First-principles data

Formula; Symmetry; Case; experiment; Theory; Remark; Result
ordered AgHgPSe2.5S1.5; P1; -; -; r2SCAN; -; theoretical band gap 1.38 eV
Sr2BaLi3P3; R32; -; -; LDA; doubtful: it includes the strain energy of another functional's geometry; energy of mixing from LiSrP and LiBaP in the P-6m2 structure 8.773 meV/atom
PdCuSr2Ba2O4Se2; I-4m2; -; -; LAK; -; theoretical band gap 0.00 eV
BiLa3Sc4O12; P1; under biaxial strain of +2% in the (001) plane; -; PBEsol; -; "energy relative to the unstrained cell 6.845 meV/atom; mean in-plane stress, positive in tension 4.128 GPa"
Sr2F2ClBr; P4mm; -; -; r2SCAN; without LO-TO splitting; top optical phonon 307 cm⁻¹
Ta3ZnB8; P6/mmm; constrained to the MgTa3B8 lattice; -; PBEsol; -; "mean distance to the nearest neighbour 1.991 Å; mean distance from the Zn site to its 12 nearest neighbours 2.518 Å"
PbFe2Ba3O9; P-3m1; -; -; PBEsol+DMFT; not the ground state; "largest lasting moment of a d shell in the paramagnet 3.811 μB; largest instantaneous moment of a d shell 3.966 μB"
Mn2CoGa; F-43m; -; -; HSE06; -; "density of states within about 0.2 eV of the Fermi level 0.535 states/eV per atom; spin polarisation near the Fermi level -55.90 %; largest spin moment on one atom 4.237 μB"
TiAl2; Cmcm; on the lattice of MoAl2; -; LDA (VWN); -; density of states within about 0.2 eV of the Fermi level 0.655 states/eV per atom
ordered AlP0.25As0.25Sb0.5; Pmm2; -; -; SevenNet-l3i5 (machine-learned potential); -; bulk modulus 61 GPa
CuSiSO2; Pmc2_1; pressurized to 4 GPa; -; vdW-DF-C09; doubtful: the run may have ended in a false, metastable or unconverged electronic or spin state; net moment 0.00 μB per atom
CdLi2GeS3Se; Cm; -; -; SevenNet-0 (machine-learned potential); -; bulk modulus 31 GPa
ordered Al0.5Ga0.5Se0.5S0.5; Pm; -; -; r2SCAN; doubtful: it includes the strain energy of another functional's geometry; energy of formation -0.85 eV per atom
Sn3Si5GeC3; Cm; -; -; HSE06; -; theoretical band gap 0.27 eV
YO2; P-1; -; YO2 (P21/c): volume = 17.16 Å³/atom (diffraction); optB88-vdW; -; volume 13.5 Å³ per atom
BeMg2Se3; Cc; -; -; HSEsol+SOC; -; theoretical band gap 3.56 eV
Al3P2As; Imm2; under biaxial strain of -1.6% in the (001) plane; -; PBEsol; without LO-TO splitting; top optical phonon 441 cm⁻¹
Mn3MgSeSTe2; Pm; constrained to the MgCd3SeSTe2 lattice; -; HSE06; -; largest spin moment on one atom 4.567 μB
TlHSe; I4mm; -; -; HSEsol; -; theoretical smallest direct gap 2.083 eV
MgZr3N; Pmmm; -; -; PBEsol; without LO-TO splitting; top optical phonon 584 cm⁻¹
ZnTi3C; Pm-3m; -; -; PBEsol; -; "lowest optical phonon at the zone centre (negative if imaginary) 162.6 cm⁻¹; electron-phonon coupling constant λ 0.309; electrons' mean free path at 300 K 4.387 nm"
ZrLuBa2O6; C2/m; -; -; MACE-MPA-0 (machine-learned potential); -; volume 15.8 Å³ per atom
Ti2N; P-3m1; -; -; PBEsol; -; lowest optical phonon at the zone centre (negative if imaginary) 197.0 cm⁻¹
NiO2F2; P-1; -2.4% [010] uniaxial strain; -; HISS; -; theoretical smallest direct gap 2.706 eV
cubic MgRbCl3; -; under biaxial strain of +0.5% in the (110) plane; -; WC; -; theoretical smallest direct gap 4.425 eV
PtTeI2; P21/m; -; -; rVV10; -; mean electron mass 0.33 electron masses
VTi2; Cmcm; -; -; r2SCAN; -; "lattice constant a 8.144 Å; lattice constant b 5.162 Å; lattice constant c 4.520 Å; density 5.127 g/cm³; mean distance to the nearest neighbour 2.635 Å"
Ga3BAs4; P-4m2; constrained to the Ga3BP4 lattice; -; PBEsol; without LO-TO splitting; top optical phonon 635 cm⁻¹
PtRb2O2; Immm; -; -; PBEsol; -; volume 17.8 Å³ per atom
CoMoEuP2; I-4m2; constrained to the EuFeCoP2 lattice; -; r2SCAN; -; "density of states within about 0.2 eV of the Fermi level 0.730 states/eV per atom; spin polarisation near the Fermi level 17.04 %; largest spin moment on one atom 6.804 μB"
VGaO4; F-43m; -; -; PBEsol+U; -; "shear modulus (Hill average) 15.47 GPa; Young's modulus (Hill average) 43.94 GPa; elastic constant C11 104.4 GPa; elastic constant C12 85.81 GPa; elastic constant C44 21.78 GPa"
PbSrN2; I-42d; -; -; r2SCAN; -; volume 18.4 Å³ per atom